formula; space group; case; theory; remark; result; measured
Sc5AuAg4; P4/mmm; -; PET-OMat-S (machine-learned potential); -; "shear modulus (VRH average) 23.42 GPa; Hill-averaged Young's modulus 64.05 GPa; second-order elastic constant C11 93.74 GPa; second-order elastic constant C12 74.58 GPa; second-order elastic constant C13 74.10 GPa; second-order elastic constant C33 93.19 GPa"; -
TlAu2PO4; I-42m, #121; on the lattice of KAu2PO4; DFT-r2SCAN; -; "average distance from each atom to its closest neighbor 1.907 Å; average distance from the Tl site to its 18 nearest neighbors 3.161 Å"; -
CuZnHgBSe4; I-4, #82; +1% uniaxial strain along [100]; DFT-PBEsol; doubtful: the gap is so narrow that the bands may be inverted; reciprocal of the direction-averaged inverse hole effective mass 0.186 mₑ; -
La2In2Ge2O; I4/mmm, #139; -; LDA+U; -; D(E) averaged from about 0.2 eV below to about 0.2 eV above E_F 0.551 states/eV per atom; -
GaAlS3; Cmc21, #36; -1.5% biaxial strain in the (010) plane; r2SCAN+D3(BJ); -; volume 19.0 Å^3/atom; -
ordered GeTe0.5Se0.5; P4/mmm, #123; -; SCAN+rVV10; -; theoretical bandgap energy 0.00 eV; -
ZnSiO3; Ibam, #72; +2% uniaxial strain along [001]; MS1; -; "E_strained − E_unstrained 3.446 meV/atom; stress along the uniaxial loading direction (positive for tension) 3.789 GPa"; -
Cd2TeSO8; P-4m2, #115; at 0.5 GPa; DFT-HSE06; doubtful: the cell may not be fully relaxed; theoretical E_g^dir 3.971 eV; -
Te2Se; P63mc, #186; started as Cmc21; rev-vdW-DF2; -; theoretical bandgap energy 0.27 eV; -
FeCo3B4; Pm, #6; -; DFT (LDA); -; net magnetization 0.10 μB/atom; -
Nb4W5; I4/mmm, #139; +3.6% uniaxial strain along [110]; DFT-r2SCAN; -; volume 16.9 Å^3/atom; -
MnSnNi6; P4/mmm, #123; -; DFT-PBEsol; -; "D(E) averaged from about 0.4 eV below to about 0.4 eV above E_F 0.988 states/eV per atom; spin polarisation in the vicinity of the Fermi level 8.17 %; maximum local spin moment 3.111 Bohr magnetons"; -
PbBeZnSe3; P3m1, #156; -; DFT-r2SCAN; -; formation enthalpy -0.63 eV/atom; -
ordered Hf0.5Ti0.5Zr2Sn2; P4/m, #83; on the lattice of HfTiZr4Ga4; DFT-HSE06; -; D(E) averaged from about 0.2 eV below to about 0.2 eV above E_F 0.554 states/eV per atom; -
C20H14F4O4; P-1, #2; at 1 GPa; CHGNet 0.3.0+D3(BJ) (machine-learned potential); -; wavenumber of the lowest-lying optical phonon at the Brillouin zone centre (negative if imaginary) 27.60 cm^-1; -
C10H6N4O4; Fmmm, #69; at 1 GPa; r2SCAN+D3(BJ)-ATM; -; theoretical E_g^dir 2.106 eV; -
HfN; P63/mmc; started as NiAs type; vdW-DF-cx; doubtful: it includes the strain energy of another functional's geometry; ΔE (vs. P63/mmc phase) 345.6 meV/atom; -
AuGaS2; I-42d, #122; -; DFT-HSE06; -; "crystallographic density D_x 6.468 g/cm3; unit cell dimension a 5.650 Å; average distance from the Au site to its 4 nearest neighbors 2.513 Å"; -
ordered In0.5Al0.5Se; I-42d, #122; at 2 GPa; DFT-PBEsol; -; theoretical E_g^dir 1.300 eV; -
TaCo3; I4/mmm, #139; on the lattice of TaIr3; DFT-PBEsol; -; net magnetization 0.59 μB/atom; -
CdGa2; I4/mmm, #139; -; r2SCAN+SOC; -; "D(E) averaged from about 0.2 eV below to about 0.2 eV above E_F 0.343 states/eV per atom; average Fermi velocity 13.33 10⁵ m/s"; -
HgGe3C2; P3m1, #156; -; PET-MAD-S 1.6 (machine-learned potential); -; bulk elastic modulus 101 GPa; -
CoInAlSe4; I-4, #82; -; DFT-HSE06; -; volume 26.1 Å^3/atom; -
cubic spinel Ge3N4; -; -1.6% biaxial strain in the (110) plane; HSE06+BSE; -; "589 nm reflectivity 18.93 %; optical constant n at 589 nm 2.541"; unstrained Ge3N4 (Fd-3m): refractive index = 2.4 (Brillouin scattering combined with laser ultrasonics)
CrWN2; Cm, #8; -2.25% biaxial strain in the (001) plane; TM; -; net magnetization 0.00 μB/atom; -
ordered Hf0.25Zr0.75CoFeIn; P-43m, #215; -; DFT-r2SCAN; -; theoretical bandgap energy 0.00 eV; -
Rh8Ge; I4/mmm, #139; -3% biaxial strain in the (110) plane; HISS; -; theoretical bandgap energy 0.00 eV; -
BeCd6Te7; R3; -; PET-OMAD-S (machine-learned potential); -; "shear modulus (VRH average) 15.29 GPa; Hill-averaged Young's modulus 40.94 GPa; second-order elastic constant C11 66.10 GPa; second-order elastic constant C12 31.61 GPa; second-order elastic constant C13 28.29 GPa; second-order elastic constant C33 71.27 GPa"; -
HfS2Br2; C2/m; +4.5% biaxial strain in the (001) plane; PBE0; -; theoretical E_g^dir 3.279 eV; -
D022 TaPd3; I4/mmm; at 20 GPa; DFT-r2SCAN; -; volumetric strain -6.971 %; -
Cd2SnMgO4; Imm2, #44; -; MACE-MPA-0 (machine-learned potential); -; volume 18.2 Å^3/atom; -
Pb2Cd2HgSe5; Cm, #8; -; DFT-PBEsol; -; reciprocal of the direction-averaged inverse hole effective mass 0.348 mₑ; -